Calculated properties

DFT-HSE06 gives monoclinic MnAgO2 (#12) (biaxially strained by +1% in the (100) plane) (remark: not the ground state) a cell volume per atom of 12.8 Å³ per atom.
DFT-HSE06 predicts that trigonal Co2BaF6 (#162) (+2.4% uniaxial deformation along [11-20], cell otherwise fixed) (remark: without LO-TO splitting) has a highest phonon wavenumber at q = 0 (without LO–TO splitting) of 428 cm⁻¹.
DFT-HSE06 gives tetragonal NiIrW2 (#123) a formation enthalpy of -0.06 eV/atom.
DFT-r2SCAN predicts that tetragonal Ir3Ti2Mg (#123) has a cell volume per atom of 15.0 Å³ per atom.
DFT-HSE06 gives cubic Ni3CrS4 (#215) a near-Fermi-level density of states (DOS, window half-width ≈ 0.2 eV) of 0.718 states/eV per atom.
DFT-r2SCAN predicts that tetragonal In6ZnSiN8 (#111) has a cell volume per atom of 14.2 Å³ per atom.
MACE-MPA-0 (machine-learned potential) gives 3R-copper(I) gallium oxide (uniaxial strain ∥ [0001]: +0.8%) a strain energy of 0.769 meV per atom and a uniaxial stress (tension positive) of 2.683 GPa.
PBEsol+U gives cubic TiAg3LiS4 (#215) a highest phonon frequency at q = 0 for the cell used in the calculation of 360.9 cm⁻¹, a Poisson's ratio (Voigt–Reuss–Hill average) of 0.345, an isotropic aggregate VP of 3.597 km s⁻¹, a shear sound speed (polycrystalline) of 1.749 km s⁻¹ and a Debye characteristic temperature from elastic data of 207.6 K.
DFT-PBEsol predicts that Y2In2SeS5 (P1) has a CBM effective mass of 0.40 mₑ.
r²SCAN+SOC gives Sr2Ta2O7 (Cmcm) a cell volume per atom of 14.0 Å³ per atom. In experiments on Sr2Ta2O7 (Cmc21), the volume is 13.84 Å³/atom (diffraction).
GAM predicts that BaBi2S4 (R-3m) (on the lattice of SrBi2S4) has a theoretical bandgap energy of 1.23 eV.
DFT-r2SCAN predicts that orthorhombic W4TaAl (#65) has a ρ_calc of 16.19 g/cc, a nearest-neighbor distance averaged over all atoms of 2.705 Å, a unit-cell parameter a of 4.541 Å, a unit-cell edge length b of 9.378 Å, a lattice parameter c of 4.545 Å and an average distance from the Al site to its 8 nearest neighbors of 2.795 Å.
DFT (LDA) predicts that monoclinic HgLi2GeS2Se2 (#5) has a cell volume per atom of 21.7 Å³ per atom.
DFT-r2SCAN gives tetragonal BSi2As (#122) (biaxially strained by -1.5% in the (001) plane) a strain energy of 5.584 meV per atom and an average in-plane stress (tensile positive) of -3.740 GPa.
DFT-r2SCAN gives Lu4InGaN6 (P2/m) a formation enthalpy of -1.35 eV/atom.
MACE-MPA-0 (machine-learned potential) predicts that orthorhombic Sn2Pb2MgSe5 (#44) has a cell volume per atom of 27.5 Å³ per atom.
DFT-r2SCAN predicts that tetragonal Mg2SrH6 (#123) has a formation enthalpy of -0.41 eV/atom.
DFT-HSE06 predicts that rhombohedral Pb3Ge2SeTe4 (#160) (remark: doubtful: it includes the strain energy of another functional's geometry) has a formation enthalpy of -0.30 eV/atom.
MACE-MPA-0 (machine-learned potential) gives orthorhombic Os2Mn2YLaP4 (#21) a formation enthalpy of -0.86 eV/atom.
DFT-PBEsol predicts that tetragonal VAg2CuTe4 (#111) (remark: doubtful) has a CBM effective mass of 1.56 mₑ.
PET-MAD-S 1.6 (machine-learned potential) gives rhombohedral YNaK2I6 (#146) (remark: without LO-TO splitting) a highest phonon wavenumber at q = 0 (without LO–TO splitting) of 152 cm⁻¹.
DFT (LDA) predicts that cubic NbSnK2O6 (#225) has a cell volume per atom of 12.7 Å³ per atom.
HSE06+D3(BJ) gives trigonal Sn3Ti2S7Se3 (#156) (+1.5% uniaxial deformation along [11-20], cell otherwise fixed) a theoretical bandgap energy of 0.74 eV.
DFT-HSE06 predicts that hexagonal Ti3C2As (#194) has a theoretical bandgap energy of 0.00 eV.